crystal; space group; case; theory; remark; result; experiment
hexagonal YSi2; No. 191; -; DFT-PBE; -; V/N 19.2 Å^3/atom; volume = 17.71 Å³/atom (diffraction)
monoclinic Al3YIn2N6; No. 8; -; SevenNet-0 (machine-learned potential); without LO-TO splitting; highest phonon wavenumber at q = 0 (without LO–TO splitting) 714 cm-1; -
rhombohedral CaPbF4; No. 166; -; PET-MAD-S 1.6+D3(BJ) (machine-learned potential); -; "Hill-averaged shear modulus GH 29.99 GPa; Hill Young's modulus EH 79.90 GPa; C11 114.3 GPa; C12 60.67 GPa; C13 60.25 GPa; C33 123.0 GPa"; -
orthorhombic Ga2In2SbP3; No. 35; [100]–[010] shear strain: +3.6%; DFT-PBE; -; "strain energy 2.307 meV atom⁻¹; shear stress 0.800 GPa"; -